Calculated properties

Calculations on NaAlSi (space group P4/nmm) (-1% biaxial strain in the (001) plane) with PBE+D3(BJ) yield a volume of 19.7 Å³ per atom. Measurements on unstrained NaAlSi (P4/nmm) find a volume of 21.03 Å³/atom (diffraction).